Task: estimate the MACE-MPA-0+D3(BJ) (machine-learned potential) result for HZO (Pc).
Answer: mean atomic volume 11.8 Å^3/atom

Task: estimate the DFT (PBE) result for CsCl-type titanium aluminide.
Answer: density of states N(E) averaged over approximately EF ± 0.2 eV 1.193 states/eV per atom, ⟨vF⟩ 2.672 10⁵ m/s and ΔE relative to P-6m2 -13.38 meV/atom

Q: What does LAK give for CSiO4 (F-43m)?
A: The calculated minimum direct band gap is 5.644 eV.

Task: estimate the PET-OMat-S (machine-learned potential) result for CoCu2Ga (P4mm).
Answer: mean atomic volume 12.1 Å^3/atom

Task: estimate the HSE06@PBE result for γ-germanium nitride (Fd-3m) (+3% uniaxial strain along [001]).
Answer: calculated minimum direct band gap 3.071 eV

Q: What does MACE-MPA-0 (machine-learned potential) give for C4Ge3Si6Sn (R3m)?
A: The GH is 17.60 GPa, the modulus of elasticity (Hill average) is 49.73 GPa, the elastic constant C11 is 197.8 GPa, the elastic constant C12 is 76.78 GPa, the elastic constant C13 is 69.39 GPa and the elastic constant C33 is 95.37 GPa.

Q: What does DFT (PBEsol) give for NaNbO3 (R3c) (+0.8% biaxial strain in the (0001) plane)?
A: The calculated band gap Eg is 2.68 eV.
In the lab, unstrained NaNbO3 (Pbcm) shows a band gap of 3.4 eV (photoconductivity).

Q: What does DFT (PBEsol) give for LiGaSe2 (Ibam)?
A: The mean atomic volume is 21.4 Å^3/atom.
Experimentally, LiGaSe2 (Pna21) has a volume of 22.98 Å³/atom (diffraction).